DFT results

When Ga3Rh [P42/mnm, No. 136] is calculated with BLYP, the cell parameter a is 6.667 Å and the unit cell dimension c is 6.936 Å. In the lab, it shows a = 6.481, c = 6.527 Å (powder XRD).
We ran PBE0 on Ru4PrP12 [Im-3, No. 204] and found that its shear modulus of a randomly oriented polycrystal is 114 GPa, its isotropic Young's modulus is 285 GPa, its isotropic Poisson ratio ν is 0.246, its C11 is 332 GPa, its C12 is 114 GPa and its C13 is 114 GPa.
When KOH [P21/c, No. 14] is calculated with PET-OMATPES (a learned potential that was trained on r2SCAN), at its own relaxed structure and not DFT's, the average volume per atom is 13 Å³ per atom. Measurements on it find a volume of 14.04 Å³/atom (diffraction).
When alpha-Ta2SrO6 is calculated with r2SCAN+rVV10, the calculated E_g is 3.9 eV. As measured, it has a band gap of 4.4 eV (powder, diffuse-reflection absorption spectroscopy).
When SmCrO3 [Pnma] is calculated with PBE (remark: in its own antiferromagnetic order; 4f moments left out), the magnetic moment is 0.0 μB/atom.
We ran PBE0 on CuCa2O3 [Immm, No. 71] and found that its bulk modulus B is 123 GPa.
When PdCrO2 [R-3m] is calculated with r2SCAN+rVV10, the shear modulus of a randomly oriented polycrystal is 72.1 GPa, the isotropic Young's modulus is 193 GPa, the isotropic Poisson ratio ν is 0.336, the C11 is 261 GPa, the C12 is 111 GPa and the C13 is 144 GPa.
When GaFeCo2 [Fm-3m, No. 225] is calculated with B3LYP, the cell parameter a is 5.757 Å. Experimentally, GaFeCo2 (Fm-3m) has a = 5.741 Å (polycrystal, 295 K, powder X-ray diffraction).
We ran rVV10 on Sn5Ba [P6/mmm, No. 191] and found that its formation energy from the elements is -0.3 eV/atom.
We ran r2SCAN+D3 on alpha-Mg2SiO4 and found that its bulk modulus B is 136 GPa. When it is measured, the bulk modulus is 129 GPa (olivine, single crystal, Brillouin scattering).
We ran rVV10 on zincochromite (Cr2ZnO4) and found that its bulk modulus B is 180 GPa. In experiments on it, the bulk modulus is 183.1 GPa (spinel).
When orthorhombic ScLaO3 [Pnma, No. 62] (at the r2SCAN geometry) is calculated with r2SCANh, the calculated E_g (direct) is 5.51 eV. When it is measured, the band gap is 6.0 eV (onset of optical conductivity).